Calculated properties

As measured, ZnSe (F-43m) has an ionisation energy of 6.7 eV (approximate). When the wurtzite zinc selenide(11-20) surface (8.0 Å thin film) is calculated with GGA-PBEsol, the E_vac − E_VBM is 5.85 eV. We ran HSE on the half-Heusler YAuSn(110) surface (4.7 Å thin film) and found that its E_vac − E_VBM is 3.92 eV. We ran HSE06@PBE on a two-dimensional crystal of monoclinic BiSbTe3 (space group #12) (1L) and found that its E_vac − E_VBM is 5.29 eV. We ran r²SCAN on the orthorhombic ordered Sn0.25Si0.25Ge0.5(100) surface (space group #31) (H-terminated 6.2 Å slab) and found that its E_vac − E_VBM is 4.82 eV. In the lab, GaSb (F-43m) shows an ionisation energy of 4.91 eV. When the 2H-gallium antimonide(10-10) surface (7.6 Å thin film) is calculated with r²SCAN, the E_vac − E_VBM is 4.75 eV. When the monoclinic InGaO3(100) surface (6.4 Å thin film) is calculated with HSE06@PBE (remark: doubtful: the step to a band edge, which was taken from another method's bands, may not hold here), the E_vac − E_VBM is 8.00 eV. When the (11-20) surface of hexagonal LaCuOS (lanthanum copper oxysulfide) (space group #187) (8.0 Å thin film) is calculated with SCAN, the E_vac − E_VBM is 3.44 eV. When a sheet of In2SeS (space group P3m1) (2 layers) is calculated with PBEsol+D3(BJ), the E_vac − E_VBM is 5.83 eV. When the tetragonal Al3PAs2(100) surface (space group #119) (5.9 Å thin film) is calculated with GGA-PBEsol, the E_vac − E_VBM is 5.53 eV. When the (100) surface of GaAl4P5 (space group Imm2) (3.9 Å film) is calculated with revPBE+D3(BJ), the E_vac − E_VBM is 5.89 eV. We ran PW91 on the (110) surface of tetragonal SnSe2 (tin diselenide) (space group #122) (13.4 Å thin film) and found that its E_vac − E_VBM is 6.16 eV. Measurements on AlN (P63mc) find an ionisation energy of 9.5 eV (air-exposed epitaxial film, unchanged after sputter and anneal, synchrotron ARUPS). When the (10-10) surface of wurtzite AlN (space group P63mc) (13.5 Å film) is calculated with HSE06@PBE, the E_vac − E_VBM is 6.58 eV. We ran GGA-PBEsol on a two-dimensional crystal of Pt4Se3STe4 (remark: doubtful) and found that its E_vac − E_VBM is 5.76 eV. When a two-dimensional crystal of tetradymite-type Sb2SeTe2 (1L) is calculated with HSE, the E_vac − E_VBM is 5.12 eV. We ran PBE0@PBE on the (11-20) surface of trigonal MgGeN2 (magnesium germanium nitride) (space group #156) (9.6 Å thin film) and found that its E_vac − E_VBM is 6.09 eV. We ran GGA-PBE on the tetragonal BVS4(100) surface (space group #82) (5.1 Å thin film) and found that its E_vac − E_VBM is 5.87 eV. We ran optB88-vdW on a (001) film of KI (about 11 Å thick, with Na for the outermost K) and found that its E_vac − E_VBM is 5.97 eV. Experiment gives GeSe (orthorhombic (GeS-type, Pnma)) an ionisation energy of 5.47 eV (photoemission). We ran HSE on a sheet of alpha-GeSe (space group Pnma) (3 layers) and found that its E_vac − E_VBM is 4.84 eV. Experiment gives CdTe (phase not stated) an ionisation energy of 5.78 eV (p-type, quoted as hole affinity). When the hexagonal cadmium telluride(11-20) surface (11.5 Å thin film) is calculated with SCAN, the E_vac − E_VBM is 5.55 eV. When a (010) slab of Sc2In3AlN6 (with a thickness of about 10 Å, orientation given in the ordered crystal's own axes) is calculated with HSE03, the E_vac − E_VBM is 4.32 eV. When the monoclinic Pb6S5Se(100) surface (space group #12) (6.4 Å thin film) is calculated with GGA-PBE, the E_vac − E_VBM is 4.35 eV. When the monoclinic Al6AsP2Sb3(010) surface (space group #8) (18.6 Å thin film) is calculated with GGA-PBEsol, the E_vac − E_VBM is 4.75 eV. We ran DFT-LDA on the orthorhombic Ga2AlP3(010) surface (space group #44) (17.5 Å thin film) and found that its E_vac − E_VBM is 5.61 eV. We ran HSE06@PBE on the trigonal Ga2AlP2As(11-20) surface (space group #156) (7.8 Å thin film) and found that its E_vac − E_VBM is 5.79 eV.